rhombohedral Mg3TiRh4 (space group R-3m, rhombohedral), neutral Rh_Ti, calculated in a cell of 32 atoms
functional: DFT-r2SCAN
density of states within about 0.4 eV of the Fermi energy: 0.526 states/eV per atom

hcp In (space group P63/mmc)
functional: DFT-r2SCAN
mean atomic volume: 26.1 Å³/atom
experimental value: In (I4/mmm): volume = 26.02 Å³/atom (diffraction)

triclinic TlBi2Cl7 (space group P-1, triclinic)
functional: DFT-r2SCAN
calculated largest energy gap near the Fermi level: 3.457 eV
calculated E_LUMO − E_HOMO: 3.457 eV

orthorhombic Pb3CdTe4 (space group Cmmm, orthorhombic), Li_Pb (site 2 of 2), site fraction 1/12
functional: DFT-PBEsol
calculated E_LUMO − E_HOMO: 0.000 eV

LuScCu2O2Se2 (space group P4mm)
functional: DFT-r2SCAN
mean atomic volume: 15.3 Å³/atom

tetragonal Ba2MgAu4Si3 (space group P-4m2, tetragonal), Al_Si (4-fold site), site fraction 1/12
functional: rev-vdW-DF2
density of states within about 0.4 eV of the Fermi energy: 0.434 states/eV per atom

hexagonal Pd2Bi (space group P-62m, hexagonal), (10-10) face, t_film = 6.7 Å
functional: DFT-r2SCAN
surface energy: 0.89 J/m²

orthorhombic SrZnOTe (space group Cmc2_1, orthorhombic)
functional: DFT-r2SCAN
calculated Eg^dir: 2.414 eV